{"formula": "3R-MoSSe", "sg": "No. 160", "case": "+1.5% biaxial strain parallel to (0001), zero out-of-plane strain", "xc": "evGW0@PBEsol", "remark": "doubtful: the step to a band edge, which was taken from another method's bands, may not hold here", "calculated energy gap [eV]": 1.1, "measured": "MoSSe (Janus 1H monolayer, P3m1): optical gap = 1.75 eV (monolayer, 77 K, photoluminescence)"}
{"formula": "AgCuTi", "sg": "No. 107", "xc": "DFT (r2SCAN)", "net magnetic moment μ [μ_B/atom]": 0.2}
{"formula": "AlAsPTl", "sg": "No. 9", "xc": "DFT (LDA)", "ΔE_f [eV/atom]": -0.2}
{"formula": "H2TeTi", "sg": "No. 166", "case": "cell parameters taken from HfTeH2", "xc": "r2SCAN+rVV10", "mean NN distance [Å]": 2.164, "⟨d⟩ from the Ti site to its 7 NNs [Å]": 2.120}
{"formula": "AsGa2InSb2", "sg": "No. 44", "case": "+3% uniaxial deformation along [001]", "xc": "DFT (PBEsol)", "energy relative to the unstrained structure [meV atom⁻¹]": 4.437, "uniaxial stress (tension positive) [GPa]": 1.713}
{"formula": "InAl3PSb3", "sg": "Pmm2", "xc": "DFT (PBEsol)", "calculated energy gap [eV]": 0.5}
{"formula": "Bi2MgO4", "sg": "No. 12", "xc": "DFT (r2SCAN)", "⟨d⟩ from the Mg site to its 6 NNs [Å]": 2.155}
{"formula": "Cu2STe2Zr", "sg": "No. 12", "xc": "DFT (PBEsol)", "remark": "doubtful: the gap is so narrow that the bands may be crossed or inverted", "calculated minimum direct band gap [eV]": 0.299}
{"formula": "Au2InPd", "sg": "No. 225", "xc": "optB86b-vdW", "V/N [Å3/atom]": 18}
{"formula": "As3In4N", "sg": "No. 156", "case": "cell parameters taken from In4NP3", "xc": "SG4", "mean density of states in a window of roughly ±0.2 eV centred on E_F [states/eV per atom]": 0.087}
{"formula": "GeSe2Sn", "sg": "No. 8", "xc": "rVV10", "calculated energy gap [eV]": 0.8}
{"formula": "Br2ISc", "sg": "No. 194", "xc": "hybrid DFT (HSE06)", "calculated energy gap [eV]": 0.0}
{"formula": "Al3InP4", "sg": "No. 156", "case": "applied [0001]–[1-100] shear of +4.5%", "xc": "HISS", "calculated energy gap [eV]": 2.4}
{"formula": "Ag4Au4Ge", "sg": "No. 139", "xc": "MACE-MPA-0 (machine-learned potential)", "lowest zone-center optical phonon frequency (negative if imaginary) [1/cm]": 50.81}
{"formula": "Cu3S2TaTe2", "sg": "No. 35", "xc": "hybrid DFT (HSE06)", "remark": "doubtful: it includes the strain energy of another functional's geometry", "ΔE_f [eV/atom]": -0.6}
{"formula": "Se6SnTaZr", "sg": "No. 156", "xc": "r2SCAN+D3(BJ)", "mean density of states in a window of roughly ±0.2 eV centred on E_F [states/eV per atom]": 0.292}
{"formula": "L10 CoFe", "sg": "No. 123", "xc": "rVV10", "net magnetic moment μ [μ_B/atom]": 2.2, "measured": "CoFe (CuZn type, Pm-3m): saturation moment per atom = 2.35 μB (0 K, ordered state)"}
{"formula": "LiAg3TiSe2S2", "sg": "Cmm2", "xc": "hybrid DFT (HSE06)", "remark": "doubtful: it includes the strain energy of another functional's geometry", "energy of mixing ΔE_mix (reference states: LiAg3TiSe4 and LiAg3TiS4, both in space group P-43m) [meV atom⁻¹]": -0.363}
{"formula": "Ge4LuZr", "sg": "No. 6", "xc": "DFT (r2SCAN)", "ΔE_f [eV/atom]": -0.6}
{"formula": "B2PbS6Zr", "sg": "No. 148", "xc": "DFT (PBEsol)", "V/N [Å3/atom]": 22}
{"formula": "C3NbTiW", "sg": "No. 38", "xc": "DFT (PBEsol)", "bulk modulus B_0 [GPa]": 292}
{"formula": "V5W3", "sg": "No. 65", "case": "cell parameters taken from Ta5W3", "xc": "HSEsol", "mean density of states in a window of roughly ±0.2 eV centred on E_F [states/eV per atom]": 1.175}
{"formula": "Be2ZnCdSe4", "sg": "Pm", "xc": "PBEsol+U", "CBM effective mass [mₑ]": 0.16}
{"formula": "Ga6SSe5", "sg": "No. 156", "case": "at 6 gigapascals", "xc": "HSE06+D3(BJ)", "calculated energy gap [eV]": 1.3}
{"formula": "AgAlSe2", "sg": "No. 156", "case": "-0.75% uniaxial deformation along [1-100]", "xc": "PBEsol+D3(BJ)", "energy relative to the unstrained structure [meV atom⁻¹]": 0.328, "uniaxial stress (tension positive) [GPa]": -0.668}
{"formula": "WCo5", "sg": "P-62m", "case": "on the lattice of CuCo5", "xc": "EAM (force field)", "lowest zone-center optical phonon frequency (negative if imaginary) [1/cm]": 125.9}
{"formula": "Ti2Pt2Pd2InAl", "sg": "P-4m2", "xc": "MACE-MPA-0 (machine-learned potential)", "remark": "doubtful: it relaxed to a cell whose proportions differ from the given one's by over 8%", "G_Hill [GPa]": 41.89, "E_VRH [GPa]": 115.0, "elastic constant C11 [GPa]": 208.2, "elastic constant C12 [GPa]": 88.69, "elastic constant C13 [GPa]": 146.2, "elastic constant C33 [GPa]": 192.0}
{"formula": "AuMoZr2", "sg": "No. 123", "xc": "hybrid DFT (HSE06)", "V/N [Å3/atom]": 19}
{"formula": "Cs2InScTe4", "sg": "No. 5", "xc": "PET-OMat-S (machine-learned potential)", "ΔE_f [eV/atom]": -1.0}
{"formula": "CrSe4Te2W2", "sg": "No. 156", "case": "-1.2% uniaxial deformation along [0001]", "xc": "LDA+U", "remark": "not the ground state; doubtful", "energy relative to the unstrained structure [meV atom⁻¹]": 0.457, "uniaxial stress (tension positive) [GPa]": -0.542}
{"formula": "Na2ScSe4Y", "sg": "No. 10", "xc": "DFT (PBEsol)", "Debye temperature (elastic) [K]": 291.1}
{"formula": "MnNiO2", "sg": "Cmmm", "case": "on the lattice of MgNiO2", "xc": "N12", "net magnetic moment μ [μ_B/atom]": 1.1}